First-principles data

lithium fluorosilicate in P321; DFT (r2SCAN); magnetic moment per atom: 0.00 μ_B/atom
rhombohedral lanthanum orthoferrite; r2SCAN+U; atomic volume: 12.2 A^3/atom; vs experiment: LaFeO3 (Pnma): volume = 12.11 Å³/atom (diffraction)
Zn2Ru6CrV3 in P-3m1, double counting: fixed, bands: pbesol, kelvin: 600; PBEsol+DMFT at 600 K with a fixed double counting, paramagnetic; gap in the paramagnetic DMFT spectral function: 0.0 eV; DMFT mass enhancement: 1.68; DMFT Sommerfeld coefficient per mole of formula units: 31.7 mJ/(mol K²); largest PM-state long-lived site magnetic moment along one axis calculated with DMFT: 1.37 μB; largest equal-time local moment along one axis in DMFT: 2.39 μB
NiCoCr3SiC in F-43m, (110) face; DFT (r2SCAN); specific surface energy: 2.55 J/m^2
Mg3YN3 in P63/mmc; DFT (r2SCAN); atomic volume: 13.3 A^3/atom
Ba2GeSiP4 in P2/c; DFT (r2SCAN); calculated electronic band gap: 1.03 eV
TcVO4 in I41md; r2SCANh; heat of formation: -2.22 eV per atom
AlMg3Ca6 in P21/m, (113) face; DFT (r2SCAN); specific surface energy: 0.63 J/m^2